Computed values

monoclinic Mg2Zn5O7 (Cm), (001) biaxial strain, ε = +1.2% by PBEsol => harmonic mean of the directional hole effective masses 0.641 mₑ, strain energy 2.234 meV per atom, mean in-plane stress σ_∥ (positive = tensile) 2.690 GPa
monoclinic TiPt2NiSi4 (Pm), (010) biaxial strain, ε = +2% by PBEsol => distance from nickel to the furthest atom in its first coordination sphere 2.476 Å, relative change in the (010) interplanar spacing -2.939 %
CuMn2BiSe4 (Cm), +2% uniaxial strain along [010], other dimensions held by PBEsol => total magnetic moment per atom 0.0 μB per atom
orthorhombic GeSi2N4 (Imma), uniaxial ε_[100] = +2.4%, ε_⊥ = 0 by GFN1-xTB (tight binding) => strain energy 6.880 meV per atom, uniaxial stress (tension positive) 9.491 GPa
CaCdAsI (Pmm2), +2% uniaxial strain along [001] by MACE-MPA-0 (machine-learned potential) => strain energy 0.781 meV per atom, uniaxial stress (tension positive) 0.351 GPa
monoclinic LiCdGa2 (P2/m) by MACE-MPA-0 (machine-learned potential) => ΔE_f -0.1 eV per atom
cubic Sr2HfZrO6 (Fm-3m) by PBEsol => ΔE_f -3.4 eV per atom
γ-InSe (R3m), -1.6% uniaxial strain along [11-20] by PET-OMat-S+D3(BJ) (machine-learned potential) => strain energy 1.227 meV per atom, uniaxial stress (tension positive) -0.853 GPa
cubic HfSi2 (hafnium disilicide) (Fm-3m) by SCAN (remark: doubtful: it includes the strain energy of another functional's geometry) => total energy with respect to the Cmcm structure 854.5 meV per atom
wurtzite GaAs (P63mc) by PBEsol => lattice constant a 3.990 Å, c lattice constant 6.577 Å, crystal density 5.299 g/cc, average nearest-neighbour interatomic distance 2.448 Å; vs measured: a = 3.989, c = 6.564 Å (powder); GaAs (zincblende, F-43m): density 5.316 g/cm³ (300 K)
RuCoB (Fmmm) by PBE => crystal density 9.350 g/cc, average nearest-neighbour interatomic distance 2.229 Å, lattice constant a 4.537 Å, b-axis lattice constant 7.266 Å, c lattice constant 7.361 Å, Ru-site bond length averaged over the 15 nearest neighbours 2.590 Å
orthorhombic HfSnS4 (Cmmm), under 0.5 GPa pressure by PBE => lattice constant a 8.538 Å, b-axis lattice constant 8.684 Å, c lattice constant 3.758 Å, crystal density 5.071 g/cc, average nearest-neighbour interatomic distance 2.519 Å, minimum first-shell coordination distance d_min of Sn 2.529 Å
rhombohedral Al4P3 (R-3m) by optB88-vdW (remark: doubtful) => N(E) within ~0.2 eV of E_F 0.196 states/eV per atom
InAlPAs (P3m1), on the lattice of InGaPAs by PBE => calculated E_g 1.0 eV
orthorhombic Ga2AlN3 (Immm), uniaxial strain ∥ [001]: +1% by HSE06@PBE => calculated direct band gap 2.469 eV; vs measured: Ga2AlN3 (alloy, P63mc): band gap 4.09 eV (film, photoluminescence peak)
monoclinic ZrTiGeSi3 (C2) by LDA => minimum first-shell coordination distance d_min of Si 2.572 Å, distance from silicon to the furthest atom in its first coordination sphere 3.308 Å
zinc-blende aluminum arsenide, uniaxial strain ∥ [111]: -0.75% by HSE06@PBE => calculated direct band gap 2.754 eV; vs measured: unstrained AlAs (zinc blende, F-43m): smallest direct gap 3.03 eV (300 K)
monoclinic Pt3NiGe2Si2 (Pm), (010) biaxial strain, ε = +1.6% by PBE => lattice constant a 5.719 Å, b-axis lattice constant 3.538 Å, c lattice constant 6.150 Å, crystal density 11.28 g/cc, average nearest-neighbour interatomic distance 2.421 Å, minimum first-shell coordination distance d_min of Ge 2.451 Å
TiCo (Pm-3m), +1.5% biaxial strain in the (001) plane by MEAM (force field) => strain energy 5.770 meV per atom, mean in-plane stress σ_∥ (positive = tensile) 4.936 GPa
tetragonal CuNdO2 (I41/amd) by HSE06 => total magnetic moment per atom 0.8 μB per atom
tetragonal ZrSiO4 (zirconium silicate) (I41/a), at the lattice parameters of ZrGeO4 by HSE06 => calculated direct band gap 5.847 eV
rhombohedral CuInNF (R3m) by PBE+D3(BJ) => ΔE_f -0.3 eV per atom
hexagonal TiCuBi (P63/mmc) by SevenNet-l3i5 (machine-learned potential) (remark: doubtful: it relaxed to a cell whose proportions differ from the given one's by over 8%) => volume 18 Å³/atom
trigonal PtSeTe (P3m1), under 2 GPa pressure by LDA => calculated E_g 0.0 eV
orthorhombic Sr4In2PN (Amm2), uniaxial ε_[100] = +2%, ε_⊥ = 0 by PET-OMAD-S (machine-learned potential) => strain energy 2.411 meV per atom, uniaxial stress (tension positive) 1.302 GPa
Sr2CaWO6 (Fm-3m), at 2 GPa by PBEsol => lattice constant a 8.178 Å, crystal density 6.014 g/cc, average nearest-neighbour interatomic distance 2.130 Å, minimum first-shell coordination distance d_min of Sr 2.895 Å, distance from strontium to the furthest atom in its first coordination sphere 2.895 Å, dilatation ΔV/V -1.500 %
monoclinic KNbO3 (potassium niobate) (C2/m) by HSE06@PBE => calculated direct band gap 5.824 eV
monoclinic Pb10S9Se (C2/m) by PBEsol => ΔE_f -0.6 eV per atom
Y2Se3 (yttrium(III) selenide), isolated sheet by PBE => ionization energy 6.7 eV
orthorhombic FePtNi6 (Pmm2), (001) biaxial strain, ε = -1.5% by LDA (VWN) => N(E) within ~0.2 eV of E_F 1.290 states/eV per atom, spin polarization P close to the Fermi level -69.96 %, max. atomic spin moment m_s 2.872 μB
tetragonal SrBaHfTiO6 (P4/mmm) by PBEsol => volume 13 Å³/atom
GeSb2S4 (R-3m), +1% biaxial strain in the (0001) plane, other dimensions held by r²SCAN+rVV10 => average nearest-neighbour interatomic distance 2.532 Å, minimum first-shell coordination distance d_min of Ge 2.433 Å, distance from germanium to the furthest atom in its first coordination sphere 2.433 Å